Computed values

- Bi2I4O13 (P2_12_12_1): r²SCAN0 a-axis lattice constant 5.751 Å, unit-cell edge length b 12.330 Å, cell length c 16.800 Å [measured: a = 5.683, b = 12.394, c = 16.849 Å (163 K, diffraction, on the paper's own axes)]
- α-caesium lead chloride: HSE06+D3 a-axis lattice constant 5.627 Å [measured: a = 5.605 Å (diffraction)]
- filled skutterudite PrRu4P12: DFT-LDA a-axis lattice constant 7.986 Å [measured: a = 8.052 Å (filled skutterudite)]
- rock-salt ytterbium(II) sulfide (Fm-3m): BEEF-vdW a-axis lattice constant 5.668 Å [measured: a = 5.68 Å]
- RTP (RTP): MS2 a-axis lattice constant 12.971 Å, unit-cell edge length b 6.513 Å, cell length c 10.547 Å [measured: a = 12.963, b = 6.503, c = 10.562 Å (293 K, diffraction, on the paper's own axes)]
- rock-salt rubidium fluoride: revPBE a-axis lattice constant 5.891 Å [measured: a = 5.65 Å (298 K)]
- CuCrO2 (R-3m): SCAN a-axis lattice constant 2.956 Å, cell length c 17.089 Å [measured: a = 2.975, c = 17.103 Å (polycrystal, XRD)]
- C15 NbCr2 (Fd-3m): r²SCAN+rVV10 a-axis lattice constant 6.898 Å [measured: a = 6.99 Å]
- α-strontium metatantalate: PBE0 a-axis lattice constant 11.050 Å, unit-cell edge length b 7.633 Å, cell length c 5.626 Å [measured: a = 11.013, b = 7.632, c = 5.621 Å (diffraction, on the paper's own axes)]
- Ta5Ge3 (I4/mcm): PBE+D3 a-axis lattice constant 6.605 Å, cell length c 11.974 Å [measured: a = 6.599, c = 12.01 Å (α)]
- Pb3Bi2S6 (Cmcm): DFT (PBEsol) a-axis lattice constant 4.060 Å, unit-cell edge length b 13.353 Å, cell length c 20.535 Å [measured: a = 4.09, b = 13.58, c = 20.51 Å (diffraction, on the paper's own axes)]
- low-temperature germanium disulphide (Fdd2): rev-vdW-DF2 a-axis lattice constant 11.835 Å, unit-cell edge length b 22.638 Å, cell length c 6.865 Å [measured: a = 11.66, b = 22.34, c = 6.86 Å (diffraction, on the paper's own axes)]
- K3Cr2P3S12 (P2_1/c): PBE0 (remark: it relaxed far from the starting structure) a-axis lattice constant 10.023 Å, unit-cell edge length b 12.757 Å, cell length c 19.471 Å, β 113.56 degrees
- PbBi2S4 (Pnma): HSE06 hybrid DFT (remark: it relaxed far from the starting structure) a-axis lattice constant 12.303 Å, unit-cell edge length b 4.035 Å, cell length c 14.778 Å [measured: a = 11.802, b = 4.076, c = 14.569 Å (diffraction, on the paper's own axes)]
- FeB-type hafnium monosilicide: OFR2 a-axis lattice constant 6.840 Å, unit-cell edge length b 3.767 Å, cell length c 5.206 Å [measured: a = 6.889, b = 3.772, c = 5.223 Å (diffraction, on the paper's own axes)]
- half-Heusler MnNiSb (F-43m): r²SCANh a-axis lattice constant 5.901 Å [measured: a = 5.93 Å (half-Heusler)]